Simulation summary

1. Mn4AlC2As (P-6m2), spin polarization neglected: rVV10 near-Fermi-level density of states (DOS, window half-width ≈ 0.2 eV) 1.078 states/eV per atom
2. hcp Fe (P63/mmc), +3% uniaxial strain along [1-100], other dimensions held: HSEsol near-Fermi-level density of states (DOS, window half-width ≈ 0.2 eV) 0.818 states/eV per atom, mean Fermi velocity ⟨vF⟩ 5.165 10⁵ m/s, strain energy Es 17.67 meV/atom, axial stress under uniaxial loading (tensile positive) 18.95 GPa
3. ZnLi7 (Fm-3m): AM05 near-Fermi-level density of states (DOS, window half-width ≈ 0.2 eV) 0.454 states/eV per atom
4. Heusler MnCo2Ge, +1.6% equibiaxial strain in (001), other strain components zero: DFT (PBEsol) near-Fermi-level density of states (DOS, window half-width ≈ 0.2 eV) 0.332 states/eV per atom, mean Fermi velocity ⟨vF⟩ 4.921 10⁵ m/s, spin polarization near the Fermi level 95.44 %, largest on-site spin moment 3.031 μ_B, strain energy Es 8.289 meV/atom, average in-plane stress (tensile positive) 7.215 GPa [lab value: unstrained MnCo2Ge (Fm-3m): ordered moment = 3.25 μB (for Mn, XMCD)]
5. AgCu2I4 (P-42m), -1% (110) biaxial strain: PBEsol+D3(BJ) near-Fermi-level density of states (DOS, window half-width ≈ 0.2 eV) 0.806 states/eV per atom
6. Ga4N2PAs (Cm), +3.38% shear strain between [010] and [100]: r2SCAN meta-GGA near-Fermi-level density of states (DOS, window half-width ≈ 0.2 eV) 0.084 states/eV per atom, strain energy Es 3.197 meV/atom, shear stress τ 1.843 GPa
7. TaNiB (Cmcm), at 4 GPa: BEEF-vdW near-Fermi-level density of states (DOS, window half-width ≈ 0.2 eV) 0.351 states/eV per atom
8. Co3AgNi4 (P4/mmm): DFT (PBEsol) near-Fermi-level density of states (DOS, window half-width ≈ 0.2 eV) 1.130 states/eV per atom, spin polarization near the Fermi level -72.03 %, largest on-site spin moment 1.688 μ_B
9. Pd3In2Sn3 (R-3m): SOGGA11 near-Fermi-level density of states (DOS, window half-width ≈ 0.2 eV) 0.387 states/eV per atom
10. W2CoNiSi2 (R-3m): r2SCAN meta-GGA near-Fermi-level density of states (DOS, window half-width ≈ 0.2 eV) 0.686 states/eV per atom
11. ordered Hf0.5Ti0.5Zr2Si2 (P4/m), +1% (001) biaxial strain: r2SCAN+SOC near-Fermi-level density of states (DOS, window half-width ≈ 0.2 eV) 0.825 states/eV per atom, strain energy Es 3.002 meV/atom, average in-plane stress (tensile positive) 2.635 GPa
12. ZrPo (P63/mmc), +1% strain applied along the [1-100] axis: r2SCAN meta-GGA near-Fermi-level density of states (DOS, window half-width ≈ 0.2 eV) 0.346 states/eV per atom, strain energy Es 0.612 meV/atom, axial stress under uniaxial loading (tensile positive) 0.740 GPa
13. CoNiCu6 (Cmmm): DFT (PBEsol) near-Fermi-level density of states (DOS, window half-width ≈ 0.2 eV) 0.608 states/eV per atom, spin polarization near the Fermi level -30.16 %, largest on-site spin moment 1.583 μ_B
14. ZrAu4 (I4/m): optB86b-vdW near-Fermi-level density of states (DOS, window half-width ≈ 0.2 eV) 0.389 states/eV per atom
15. Pd8Al (I4/mmm): DFT-LDA (remark: doubtful) near-Fermi-level density of states (DOS, window half-width ≈ 0.2 eV) 1.070 states/eV per atom
16. LaYZn2Ga2 (P-3m1), using the SrYZn2Ga2 cell parameters: DFT-LDA near-Fermi-level density of states (DOS, window half-width ≈ 0.2 eV) 0.535 states/eV per atom
17. MnIn2SnO6 (R3), +3% biaxial strain in the (10-10) plane: r2SCAN-L near-Fermi-level density of states (DOS, window half-width ≈ 0.2 eV) 0.161 states/eV per atom, spin polarization near the Fermi level 97.10 %, largest on-site spin moment 4.509 μ_B
18. VO2(R), shear strain of +4.5% between the [001] and [100] directions: r2SCAN+D3(BJ) near-Fermi-level density of states (DOS, window half-width ≈ 0.2 eV) 0.453 states/eV per atom, spin polarization near the Fermi level 100 %, largest on-site spin moment 0.947 μ_B, strain energy Es 8.174 meV/atom, shear stress τ 5.964 GPa
19. PtAgCu2 (P2/m): HSE12s near-Fermi-level density of states (DOS, window half-width ≈ 0.2 eV) 0.226 states/eV per atom, mean Fermi velocity ⟨vF⟩ 10.88 10⁵ m/s
20. Mn6FeAlO2 (Fm-3m): DFT (PBEsol) near-Fermi-level density of states (DOS, window half-width ≈ 0.2 eV) 0.974 states/eV per atom, spin polarization near the Fermi level -15.95 %, arithmetic mean of the Voigt and Reuss shear moduli 43.31 GPa, polycrystalline Young's modulus (Hill) 112.2 GPa, c11 163.9 GPa, c12 55.34 GPa
21. LaCoSn6 (P4/mmm): r2SCAN+rVV10 near-Fermi-level density of states (DOS, window half-width ≈ 0.2 eV) 0.787 states/eV per atom
22. Pt3Ag (Pmm2): DFT (PBEsol) near-Fermi-level density of states (DOS, window half-width ≈ 0.2 eV) 1.226 states/eV per atom, mean Fermi velocity ⟨vF⟩ 3.071 10⁵ m/s
23. AuNi2InSn4 (P-3m1), -0.5% biaxial strain in the (11-20) plane: HSE06 hybrid DFT near-Fermi-level density of states (DOS, window half-width ≈ 0.2 eV) 0.352 states/eV per atom, strain energy Es 0.557 meV/atom, average in-plane stress (tensile positive) -0.864 GPa
24. MoReSe4 (P-6m2): PBEsol+SOC near-Fermi-level density of states (DOS, window half-width ≈ 0.2 eV) 0.550 states/eV per atom